Simulation summary

When tetragonal Al2YLaO6 (space group I-42m, No. 121) is calculated with r²SCAN+D3(BJ), the calculated direct band gap is 4.185 eV. When InAlSb2 (space group R3m) (at 0.5 GPa) is calculated with PBE+SOC, the calculated E_gap is 0.00 eV. When CoPdO2 delafossite (uniaxially strained by -1% along [11-20]) is calculated with GGA-PBEsol, the lattice parameter a is 2.813 Å, the unit cell dimension c is 17.65 Å, the mass density is 8.181 g/cm³, the average nearest-neighbor distance is 1.906 Å, the shortest bond length from O to its first coordination sphere is 1.880 Å and the maximum first-shell bond length around oxygen is 1.982 Å. As measured, unstrained CoPdO2 (3R delafossite, R-3m) has a = 2.83, c = 17.73 Å (300 K). We ran HSE06@PBE on trigonal AlGa2P2As (space group P3m1, No. 156) (ε_biax = -2.4% in the (0001) plane) and found that its calculated direct band gap is 2.229 eV.